Simulation summary

CSe2 (space group Cmce), at 4.5 GPa; HLE17; calculated band gap Eg 1.33 eV
C6H6Te6 (space group P21/c); HSE06+D3(BJ); calculated band gap Eg 2.57 eV
Mo2Se3Te (space group P-6m2); r²SCAN+D3(BJ); calculated band gap Eg 0.66 eV; vs observed: Mo2Se3Te (alloy, P63/mmc): optical gap 1.42 eV (1 layer, photoluminescence peak)
quaternary Heusler GaCoFeMn (space group F-43m), +1.5% biaxial strain in the (001) plane, other dimensions held; OFR2; calculated band gap Eg 0.00 eV
AlCuC4N4 (space group P-43m); hybrid DFT (HSE06); calculated band gap Eg 4.44 eV
HgMg2S2Te (space group Imm2); DFT (PBEsol); calculated band gap Eg 0.93 eV
CBrAs (space group R3m), -0.5% biaxial strain in the (0001) plane; rVV10; calculated band gap Eg 2.46 eV
CsPbBr3 (space group P4/mbm); B3LYP; calculated band gap Eg 3.15 eV
Sn8AuPt3 (space group R-3), at 6 GPa; revTPSS; calculated band gap Eg 0.00 eV
NiUC2 (space group P4/nmm); hybrid DFT (HSE06); calculated band gap Eg 0.00 eV
I3F (space group Cmc21); r²SCAN+D3(BJ); calculated band gap Eg 1.18 eV
Bi2Ag6Cu (space group P-62m); DFT (r2SCAN); calculated band gap Eg 0.00 eV
AgAl5 (space group P4/mmm); hybrid DFT (HSE06); calculated band gap Eg 0.00 eV
MgCu2SiS4 (space group Pmn21), +1% biaxial strain in the (001) plane; hybrid DFT (HSE06); calculated band gap Eg 3.04 eV; vs observed: unstrained MgCu2SiS4 (orthorhombic, Pmn21): band gap 3.2 eV
AgCu2In5 (space group Cm), -0.8% biaxial strain in the (001) plane; hybrid DFT (HSE06); calculated band gap Eg 0.00 eV
Pt4NbS6Se4 (space group P3m1), +2.4% uniaxial strain along [11-20], other dimensions held; GFN1-xTB (tight binding); calculated band gap Eg 0.00 eV
C8H5ClN4 (space group P-1), at 3 GPa; DFT (LDA); calculated band gap Eg 2.23 eV
In4B3P7 (space group Imm2), at 12 GPa; DFT (PBEsol); calculated band gap Eg 0.00 eV
Ni3Pd3Pt2 (space group Pmmm); HISS (remark: doubtful: the cell isn't fully relaxed); calculated band gap Eg 0.00 eV
CoZnRbH6 (space group P312); HSEsol; calculated band gap Eg 3.16 eV
monoclinic NbAlO4; PBE0@PBE; calculated band gap Eg 6.28 eV
C4H6O2S2 (space group P-1), at 4.5 GPa; rev-vdW-DF2; calculated band gap Eg 2.29 eV
FeNi3 (space group I4/mmm); r²SCAN+SOC; calculated band gap Eg 0.00 eV
Al3In3S2Te4 (space group Cm); DFT (LDA); calculated band gap Eg 1.15 eV
VZrHf2N4 (space group Pmmm), at 12 GPa; hybrid DFT (HSE06); calculated band gap Eg 0.00 eV
Au8In2SnPbSb4 (space group Cmmm), +1.5% shear strain between [100] and [010]; HSEsol+SOC; calculated band gap Eg 0.00 eV
Ca2Ni6Cu3Ag (space group Imm2), +1.5% uniaxial strain along [001]; AM05; calculated band gap Eg 0.00 eV
Al7Co5 (space group Amm2); GAM; calculated band gap Eg 0.00 eV
TaLi7O6 (space group R3), +1% biaxial strain in the (10-10) plane, other dimensions held; GW (G0W0 from r²SCAN); calculated band gap Eg 6.96 eV
Cd4SeSPo2 (space group Fmm2); hybrid DFT (HSE06); calculated band gap Eg 0.50 eV
CoPtSr2Si2 (space group P-4m2), -1.6% biaxial strain in the (001) plane; hybrid DFT (HSE06); calculated band gap Eg 0.00 eV
AuRbSe (space group Cmcm); GW (G0W0 from PBE); calculated band gap Eg 2.81 eV